Simulation summary

(001) SrMgAg surface (space group Pnma), 8.8 Å thin film by HSEsol -> computed band gap 0.00 eV
LaAu2ZnGa2 (space group P-3m1) by HSEsol -> computed band gap 0.00 eV
LaSb2 (space group P21/c) by WC -> computed band gap 0.00 eV; vs observed: LaSb2 (Cmce): band gap 0 eV (a metal, no gap)
PbAl2O4 (space group Ama2) by hybrid DFT (HSE06) -> computed band gap 5.32 eV
(11-20) NiB4 surface (space group R-3m), 10.1 Å thin film by HSE12s -> computed band gap 0.00 eV
(11-20) RbTlS surface (space group P3m1), 4.3 Å thin film by hybrid DFT (HSE06) -> computed band gap 2.52 eV
Ag3Te (space group P63/mmc) by AM05 -> computed band gap 0.00 eV
(110) VNi2Zn surface (space group P4/mmm), 3.6 Å thin film by DFT-PBEsol -> computed band gap 0.00 eV
Cu2CdGeS4 (space group I-42m) by LDA (VWN) -> computed band gap 0.32 eV; vs observed: Cu2CdGeS4 (orthorhombic wurtzite-like, Pmn21): band gap 2.05 eV (quoted from earlier experiment)
(11-20) K6O2Se surface (space group P-31m), 10.3 Å thin film by hybrid DFT (HSE06) -> computed band gap 1.62 eV
ordered W0.75Mo0.25C, (100)-oriented film, ~7 Å slab cut parallel to {11-20} of the hexagonal parent structure, with Cr occupying the outermost Mo sites by hybrid DFT (HSE06) -> computed band gap 0.00 eV
(100) Au3Ag8 surface (space group C2/m), 13.1 Å thin film by hybrid DFT (HSE06) -> computed band gap 0.00 eV
(10-10) PtNi2Al3 surface (space group P-3m1), 10.8 Å thin film by HISS -> computed band gap 0.00 eV
CrMn3Te8 (space group R-3m) by r2SCAN+rVV10 -> computed band gap 0.00 eV
AgCuAu2Sn2 (space group Cmme) by HSEsol -> computed band gap 0.00 eV
(11-20) BaMnWO6 surface (space group P312), 10.2 Å thin film by hybrid DFT (HSE06) -> computed band gap 2.92 eV
CoSeCl (space group C2/m) by hybrid DFT (HSE06) -> computed band gap 2.16 eV
HfTiGe (space group I4/mmm), (001) surface, 22.1 Å film by optPBE-vdW -> computed band gap 0.00 eV
Zr (space group Fm-3m) by hybrid DFT (HSE06) -> computed band gap 0.00 eV; vs observed: Zr (phase not stated): band gap 0 eV (a metal, no gap)
(100) Pd4AuSn surface (space group C2/m), 16.7 Å thin film by OFR2 -> computed band gap 0.00 eV
MgHf2Ir3 (space group P4/mmm) by WC -> computed band gap 0.00 eV
Y3PdAl5 (space group P-62m), (10-10) surface, 18.1 Å film by SOGGA -> computed band gap 0.00 eV
(110) CrMn2Co surface (space group P4/mmm), 6.0 Å thin film by optPBE-vdW (remark: doubtful) -> computed band gap 0.00 eV
(100) Y2IrSi2 surface (space group P4/mbm), 6.4 Å thin film by DFT (r2SCAN) -> computed band gap 0.00 eV